Simulation summary

| Crystal | Space group | System | Theory | Result | observed |
|---|---|---|---|---|---|
| monoclinic SrHf$_4$N$_6$ | C2/m | - | hybrid DFT (HSE06) | computed direct band gap 1.01 eV; bandgap calculated with spin–orbit coupling (SOC) 0.99 eV | - |
| rhombohedral YBiO$_3$ | R3c | - | the study of doping limits (r²SCAN, against HSE06's band edges) | p-type pinning level E$_{pin}$ − E$_{VBM}$ 1.21 eV | - |
| orthorhombic RbSn$_3$As$_3$ | Pnma | - | r²SCAN+rVV10 | formation energy per atom -0.3 eV per atom | - |
| tetragonal BaCu$_2$S$_2$ | I4/mmm | - | r²SCAN+rVV10 | mean atomic volume 19 A^3/atom | BaCu2S2 (Pnma): volume = 19.67 Å³/atom (diffraction) |
| Li2ZnSnTe4 | I-42m | - | r²SCAN+rVV10 | formation energy per atom -0.6 eV per atom | - |
| orthorhombic La$_2$NBr$_2$F | Ibam | gap: G0W0, wavelength: 589, thickness: 500 | r²SCAN with independent particles and G0W0's gap, at long wavelengths | n(0) (IPA) 2.03; static birefringence Δn (IPA) 0.055 | - |
| rhombohedral Cu$_2$TcCl$_6$ | R$\bar{3}$ | - | r²SCAN+rVV10 | total magnetic moment per atom 0.0 μB/atom | - |
| trigonal Mn$_5$Co$_6$Al | P$\bar{3}$m1 | - | DFT (r2SCAN) | mean atomic volume 11 A^3/atom | - |